Benchmark for C5H6N2O5 (P-1)

Volume: calculated: PET-MAD-S 1.6+D3(BJ) (machine-learned potential) 9.134 Å³/atom; rVV10 9.115 Å³/atom; r²SCAN+D3(BJ)-ATM 9.064 Å³/atom; HSE06+D3(BJ) 9.466 Å³/atom; r²SCAN+rVV10 8.78 Å³/atom; r²SCAN+D3(BJ) 8.963 Å³/atom; HSE06+D3 9.145 Å³/atom; PET-OMAD-S+D3(BJ) (machine-learned potential) 9.101 Å³/atom | lab: 9.51 Å³/atom (298 K, diffraction)